Simulation summary

| Crystal | Space group | expt. | Theory | Calculated band gap [eV] |
|---|---|---|---|---|
| Hf$_2$TaGe$_2$ | P4/mbm | - | r²SCAN | 0.00 |
| KUO$_3$ | Pm$\bar{3}$m | - | HSE | 3.76 |
| quartz (silicon(IV) oxide) | P3$_2$21 | band gap 9.0 eV (quartz, approximate) | HSE | 7.78 |
| BiRuTe | P21/c | - | G0W0 with spin-orbit coupling | 0.52 |
| BaB$_2$Se$_6$ | Cmce | - | HSE | 2.71 |
| SrBrCl | Pnma | - | HSE | 6.14 |
| Ba4InSbO8 | Cmmm | - | GW (G₀W₀@HSE06) | 5.03 |
| Mg$_2$Ni$_2$H$_5$ | P4/mmm | - | r²SCAN | 0.00 |
| scheelite zirconium orthogermanate | - | - | r2SCANh | 5.59 |
| CsCl-type calcium monotelluride | - | CaTe (Fm-3m): optical gap 4.1 eV | HSE | 0.40 |
| KCu$_2$NbS$_4$ | Ama2 | - | DD-r2SCANH with spin-orbit coupling | 3.31 |
| ordered K$_{0.25}$Na$_{0.75}$MgF$_3$ | Pm | - | HSE | 9.13 |
| chalcopyrite magnesium silicon arsenide | - | band gap 1.83 eV | r2SCAN0 | 2.62 |
| ordered Cd$_{0.8}$Zn$_{0.2}$O | Cmc2$_1$ | Cd0.8Zn0.2O (alloy, Fm-3m): optical gap 2.52 eV (film, Optical gap) | HSE | 1.29 |
| Li$_3$MoO$_4$ | P$\bar{1}$ | - | HSE | 1.97 |
| strontium dioxide (SrO$_2$) | Immm | - | HSE | 4.25 |
| SrSi$_7$P$_{10}$ | P1 | - | HSE | 1.36 |
| Al$_3$BN$_4$ | Cm | - | HSE | 5.29 |
| Fe$_3$Al$_3$Ge$_2$ | P$\bar{1}$ | - | r²SCAN | 0.00 |
| CaPO$_3$F·2H$_2$O | P$\bar{1}$ | - | GW (G₀W₀@r2SCAN) | 9.06 |
| NaCuSe2 | Cccm | - | HSE | 0.00 |
| Hf$_5$Ge$_3$ | P6$_3$/mcm | band gap 0 eV (metallic, no gap) | GGA-PBEsol | 0.00 |
| Cd5TeS4 | I-4m2 | CdS0.8Te0.2 (alloy): optical gap 2.0 eV (film, direct allowed transition, Tauc plot) | GW (G₀W₀@HSE06) | 1.89 |
| SrAu$_2$SnS$_4$ | I222 | - | HSE | 1.55 |